Computed values

HSE06+D3 run on HfSe₁₅O₃₂ (Cm) finished: V/N = 14 Å³ per atom
HSEsol run on CaSiP₂ (P4₁2₁2) finished: calculated direct gap Eg^dir = 1.63 eV, ρ = 2.61 g cm⁻³, energy relative to the most stable decomposition products = 24 meV/atom
the study of adsorption in BEEF-vdW (on RPBE's structures) run on Ru₂Ir₃ (C2/c), (20-1) face finished: σ_BEEF-vdW(ΔE_ads(H)) = 0.10 eV, σ_BEEF-vdW(ΔE_ads(S)) = 0.22 eV, Bayesian error estimate (BEEF-vdW) for the difference in hydrogen and sulfur adsorption energies = 0.18 eV
HSE06 run on PbYCuS3 (Pnma) finished: calculated direct gap Eg^dir = 2.53 eV, calculated band gap in the presence of spin-orbit coupling = 2.09 eV
RPBE run on Ni₄FeS₄ (I-42m), (112) face finished: H adsorption energy (RPBE) = 0.27 eV
r2SCAN run on Mo2OsB2 (Pnnm), (221) surface finished: γ_surf = 2.6 J m⁻²
r²SCAN+rVV10 run on CeAuGa₃ (I4mm) (remark: the magnetic order is undecided) finished: magnetic moment = 0.0 μB per atom
r2SCAN run on Li₃AgZn (R3m), (20-25) face finished: γ_surf = 0.7 J m⁻²
r²SCAN+rVV10 run on Ni₄Be₃Ge (P4/mmm), (001) face, NSP calculation finished: γ_surf = 2.2 J m⁻²
r2SCAN run on Sc₄SbS₃ (P6₃/mmc), (10-13) face finished: γ_surf = 0.9 J m⁻²
HSE06 with spin-orbit coupling where it matters, at 300 K run on SrAs2O6 (P-31m) finished: m*_DOS,e (HSE06) = 0.46 m0
r²SCAN, against HSE06's band edges run on cubic strontium titanium oxide (Pm-3m), copper in an interstitial position finished: depth of the defect's deepest level from the nearer band edge = 1.24 eV
the study of adsorption in HSE06+D4 (starting from r²SCAN's structures) run on diamond cubic silicon, (100) face finished: E_ads(H) from HSE06+D4 = -0.87 eV
r2SCAN run on rhombohedral perovskite lanthanum chromium oxide finished: degree of elongation of the equilibrium particle shape = 1, degree of flatness of the equilibrium particle shape = 1.035, percentage area of the main crystallographic form in the equilibrium habit = 48 %, weighted surface energy γ̄ (Wulff shape) = 1.50 J m⁻², energy of formation for a particle 5 nanometres in size = -3.042 eV atom⁻¹, particle sphericity from the Wulff construction = 0.92
BEEF-vdW, on RPBE's structures run on ZrCoZn (Cmcm), (130) face finished: BEEF-vdW hydrogen adsorption energy E_ads = -0.69 eV
HSE06 run on Sr2Bi2Se5 (P-3m1) finished: calculated bandgap = 1.2 eV
HSE06 run on Ba₂ZnSi₂O₇ (C2/c) finished: calculated direct gap Eg^dir = 6.07 eV, calculated band gap in the presence of spin-orbit coupling = 5.92 eV
the study of adsorption in HSE06 (starting from r²SCAN's structures) run on Ta₂Nb₂Ru (I4/mmm), (110) face finished: E_ads(H) from HSE06 = -1.171 eV
r2SCAN run on Ti₆Rh₇Ga₁₆ (Fm-3m), (100) face finished: γ_surf = 1.4 J m⁻²
r²SCAN+U run on TaWO₅ (C2/c), (100) face finished: H adsorption energy at an anion site = -0.06 eV
HSE06 run on CaIr2P2 (P3221) finished: calculated direct gap Eg^dir = 0.72 eV, calculated band gap in the presence of spin-orbit coupling = 0.57 eV
r2SCAN run on Sr₂TeF₂ (I4/mmm) finished: enthalpy of formation = -3.3 eV atom⁻¹
r2SCAN run on V₁₂Al₃C₈ (P6₃/mcm), sulfur dissolved at low concentration finished: solution energy of S on the C site = 0.43 eV, solution energy of S on the C site at saturation = 2.85 eV, misfit volume of substitutional sulfur on the carbon sublattice = 8.8 Å^3
r²SCAN+rVV10 run on Ba2Bi3 (Immm) finished: calculated bandgap = 0.0 eV; vs expt.: band gap 0 eV (a metal, no gap)
r2SCAN run on SrCa₃Ti₈F₄₀ (Cm), (111) face finished: γ_surf = 0.2 J m⁻²
r2SCAN run on SrCu₄Sn₂ (I4/mcm) finished: bulk modulus = 84 GPa
r2SCAN run on Li₂HgSiSe₄ (I-42m) finished: V/N = 24 Å³ per atom
r²SCAN+U, scaled to measurement run on Ca2ZrO4 (Pbam) finished: Mn²⁺ emission energy (r2SCAN+U) = 1.63 eV
PBE0 run on Sr₃CaO₄ (Pm-3m) finished: high-frequency relative permittivity = 3.36, frequency of the lowest-lying optic mode at the zone centre = 94 cm-1, maximum phonon frequency ω_max at Γ (with NAC) = 500 cm-1
r²SCAN+rVV10 run on AsPO₄ (Pnma) finished: magnetic moment = 0.0 μB per atom
r²SCAN+rVV10 run on CaCo2AsN (Cmcm) finished: enthalpy of formation = -0.6 eV atom⁻¹
derived from HSE06, and from the study of doping limits (r²SCAN+rVV10, against HSE06's band edges) run on Cs2CaSe2 (Ibam) finished: energy span from the hole-doping limit to the electron-doping limit = 3.28 eV